Computed values

## CrO6W [P4/mmm], at 3 GPa
vdW-DF-cx results
remark: doubtful
total density of states (TDOS) at E_F: 0.606 states/eV per atom

## pyrite IrO2
WC results
density of electronic states g(E) within roughly 0.4 eV on either side of the Fermi level: 0.618 states/eV per atom

## ordered Mg0.5Zn0.5S0.5Se0.5 [Pmm2]
PBE results
lattice parameter along the a axis: 4.021 angstrom
b-axis lattice constant: 4.056 angstrom
unit-cell edge length c: 5.729 angstrom
calculated density: 3.567 g/cm³
mean nearest-neighbor separation: 2.436 angstrom
minimum distance from Mg to its nearest neighbors: 2.466 angstrom

## ordered MgS0.5Se0.5 [Pmn21]
PET-MAD-S 1.6 (machine-learned potential) results
wavenumber of the lowest-lying optical phonon at the Brillouin zone centre (negative if imaginary): 69.04 cm-1

## ordered Pt2Ge0.5Si0.5 [P-6m2], on the lattice of Ru4GeSi
AM05 results
density of electronic states g(E) within roughly 0.2 eV on either side of the Fermi level: 0.515 states/eV per atom

## CrNaO2 [C2/m], +3% biaxial strain in the (001) plane
PBEsol results
atomic volume: 10.4 Å^3/atom

## ordered Zr0.25Ti0.75O2 [Cm], at 20 GPa
PBE results
calculated E_g: 2.35 eV

## O8PVY2 [I-4m2], -3% biaxial strain in the (001) plane
B3LYP results
calculated direct band gap: 4.865 eV

## CGeLi4S6 [Cm]
RPBE results
atomic volume: 21.8 Å^3/atom

## ordered Hf0.5Ti0.5O2 [P21]
PBE results
remark: doubtful: it includes the strain energy of another functional's geometry
formation energy: -3.19 eV/atom
expt.: HfTiO4 (orthorhombic alpha-PbO2 type, disordered, Pbcn): formation enthalpy -2034 kJ/mol (powder, 298 K, oxide-melt solution calorimetry with tabulated oxide enthalpies)

## PtPd2NiGe4 [Pm]
PBE results
atomic volume: 16.0 Å^3/atom

## AuRbSe [Cmcm], +1.5% shear strain between [001] and [010]
PBE results
one-third of the trace of the high-frequency dielectric tensor: 4.424
isotropically averaged refractive index n(λ → ∞): 2.103

## wurtzite CdSe [P63mc]
PBEsol results
atomic volume: 28.3 Å^3/atom
expt.: volume 28.05 Å³/atom (diffraction)

## rock-salt MgS [Fm-3m]
PBE results
atomic volume: 18.2 Å^3/atom
expt.: volume 17.61 Å³/atom (diffraction)

## NiSb2Te4, two-dimensional (2D) nanosheet, +3% biaxial strain in its plane
PBE results
remark: doubtful
strain-induced change in total energy: 12.43 meV per atom

## Ba3F2O5Y2 [I4/mmm]
PBEsol results
calculated density: 5.498 g/cm³
mean nearest-neighbor separation: 2.375 angstrom
lattice parameter along the a axis: 4.374 angstrom
unit-cell edge length c: 22.35 angstrom
⟨d⟩ from the Y site to its 5 NNs: 2.190 angstrom

## HfSTe, sheet, +1.5% biaxial strain in its plane
PBE results
remark: without LO-TO splitting
maximum zone-center phonon frequency (no LO-TO splitting): 288 cm-1

## ordered Sc0.8Al0.2N [R-3m]
PBE results
remark: doubtful: the gap is so narrow that the bands may be inverted
m_e*: 0.27 m₀

## ordered InSb0.875As0.125 [Fmm2]
PBEsol results
formation energy: -0.09 eV/atom

## HfMoN2 [P-3m1]
r2SCAN+rVV10 results
density of electronic states g(E) within roughly 0.2 eV on either side of the Fermi level: 0.272 states/eV per atom

## Y3In2Al2GaN8 [Cm], +2.4% uniaxial strain along [100]
PBEsol results
longest Al bond length in the first coordination shell: 2.420 angstrom
average lateral strain: -0.297 %

## AgO [P42/mmc], +0.75% biaxial strain in the (001) plane
PET-OMat-S (machine-learned potential) results
atomic volume: 15.2 Å^3/atom
expt.: unstrained AgO (C2/c): volume 13.31 Å³/atom (diffraction)

## Hf2PtNiSn2 [R3m]
PBE results
calculated direct band gap: 1.109 eV

## ordered Sn0.25Ge0.75O2 [Cmmm], -3% uniaxial strain along [001]
PBE results
harmonic mean of the directional hole effective masses: 1.440 m₀
strain-induced change in total energy: 11.23 meV per atom
applied uniaxial stress (σ > 0 for tension): -11.61 GPa

## B2 NiGa [Pm-3m]
PBEsol results
density of electronic states g(E) within roughly 0.2 eV on either side of the Fermi level: 0.425 states/eV per atom
mean carrier speed at the Fermi energy: 7.037 10⁵ m/s
modulus of rigidity (Hill average): 48.50 GPa
E_VRH: 133.3 GPa
elastic constant C11: 198.8 GPa
elastic constant C12: 165.5 GPa

## cubic O3PbTi, at 8 GPa
HSEsol results
calculated direct band gap: 2.660 eV

## MgCd2ZnTe4 [Pm], at 1.5 GPa
PBEsol results
harmonic mean of the directional hole effective masses: 0.230 m₀

## AsIn3Sb2 [I4/mmm], -1.5% biaxial strain in the (001) plane
PBE results
strain component in the direction normal to (001): 0.734 %

## Al3O4 [Imma], at 1.5 GPa
PBE results
density of electronic states g(E) within roughly 0.4 eV on either side of the Fermi level: 0.175 states/eV per atom

## ordered Ge2.5Si0.5N4 [Pm], +1.5% uniaxial strain along [010]
PET-OMAD-S (machine-learned potential) results
strain-induced change in total energy: 3.057 meV per atom
applied uniaxial stress (σ > 0 for tension): 5.451 GPa

## HfSnSe2Te2, sheet, +4% uniaxial strain in its plane, at right angles to a shortest lattice vector
PBEsol results
density of electronic states g(E) within roughly 0.2 eV on either side of the Fermi level: 0.202 states/eV per atom
strain-induced change in total energy: 10.87 meV per atom
uniaxial stress as force per unit width (positive for tension): 1.725 N/m

## ordered Zn0.5Cd0.5Ni2O4 [F-43m]
MACE-MPA-0 (machine-learned potential) results
elastic constant C11: 146.1 GPa
elastic constant C12: 172.5 GPa
elastic constant C44: 77.57 GPa